First-principles data

We ran r2SCAN on the yttrium zinc germanide Y$_{2}$Zn$_{3}$Ge in #69 and found that its bandwidth of hyperbolic dispersion is 0.00 eV and its mean imaginary dielectric constant ε₂ due to interband transitions at wavelengths of 800 to 2500 nm is 26.
When C$_{14}$H$_{13}$N$_{3}$O$_{8}$ in #2 is calculated with r2SCAN+rVV10, the atomic volume is 8.8 Å3/atom.
We ran r2SCAN on the scandium rhenium silicide Sc$_{3}$Re$_{2}$Si$_{4}$ in #15 and found that its elastic stiffness constant C$_{11}$ is 269 GPa, its elastic stiffness constant C$_{12}$ is 81.2 GPa, its elastic stiffness constant C$_{13}$ is 109 GPa, its elastic stiffness constant C$_{22}$ is 252 GPa, its elastic stiffness constant C$_{23}$ is 88.0 GPa and its elastic stiffness constant C$_{33}$ is 302 GPa.
Experiment gives Cu (Fm-3m) a volume of 11.81 Å³/atom (diffraction). We ran r2SCAN on hcp Cu in P63/mmc and found that its atomic volume is 11.4 Å3/atom.
When the sodium rhodium hydride Na$_{3}$RhH$_{4}$ in #63 is calculated with r2SCAN, the energy separation ΔE to the next valence band is 0.00 eV.
When BiBa$_{2}$At in #166 is calculated with r2SCAN+rVV10, the CBM effective mass is 0.39 mₑ.
We ran r2SCAN+rVV10 on lithium yttrium bromide in #5 and found that its formation energy from the elements is -1.89 eV/atom.
When the nickel hafnium telluride NiHfTe in #63 is calculated with HSE06, the calculated energy gap is 0.00 eV.